Simulation summary

When B1 lead(II) sulfide is calculated with HSE06@PBE, the calculated band-gap energy is 0.62 eV. Measurements on it find a band gap of 0.41 eV (bulk).
When rock-salt magnesium selenide [Fm-3m] is calculated with DFT (PBEsol), the Poisson's ratio (Voigt–Reuss–Hill average) is 0.223, the polycrystalline P-wave velocity is 5.425 km/s, the isotropic aggregate VS is 3.240 km/s and the elastic Debye temperature θD is 391.9 K.
When rock-salt ZnO [Fm-3m] is calculated with DFT (PBE), the bulk modulus B0 is 167 GPa. Measurements on it find a bulk modulus of 202.5 GPa (powder, 300 K, high-pressure X-ray diffraction).
We ran DFT (r2SCAN) on α-germanium monotelluride and found that its calculated smallest direct gap is 0.846 eV.
We ran PBE+D3(BJ) on LaAlGe [I41md] (at 1.5 GPa) and found that its V/N is 22.4 Å³/atom. As measured, LaAlGe (I41md) at ambient pressure has a volume of 23.23 Å³/atom (diffraction).
When AlB2-type TaB2 [P6/mmm] (-3.6% uniaxial strain along [11-20]) is calculated with DFT (PBEsol), the lattice parameter along the a axis is 3.066 Å, the cell length c is 3.337 Å, the theoretical density is 12.64 g/cm3, the ⟨dNN⟩ is 1.960 Å, the min. Ta–1NN distance is 2.406 Å and the longest Ta–neighbour distance in the first coordination sphere is 2.446 Å. Experimentally, unstrained TaB2 (AlB2 type, P6/mmm) has a density of 12.6 g/cm³ (X-ray density). Experimentally, unstrained TaB2 (hexagonal, P6/mmm) has a = 3.078 Å.
We ran SevenNet-l3i5+D3(BJ) (machine-learned potential) on zinc silicon nitride [R3m] (-4.5% biaxial strain in the (0001) plane) and found that its E(ε) − E(0) is 55.91 meV atom⁻¹ and its average in-plane stress (σxx + σyy)/2 (tensile > 0) is -19.61 GPa.
We ran DFT (PBE) on intermetallic LiAg [P4/nmm] (4 + 4 superlattice) and found that its electronic density of states near the Fermi level (within about 0.4 eV) is 0.349 states/eV per atom.